{"compound": "PtMn", "space_group": "P4/mmm", "method": "SevenNet-0 (machine-learned potential)", "remark": "doubtful: it relaxed to a cell whose proportions differ from the given one's by over 8%", "cell volume per atom [A^3/atom]": 15.2, "experiment": "volume = 14.66 Å³/atom (diffraction)"}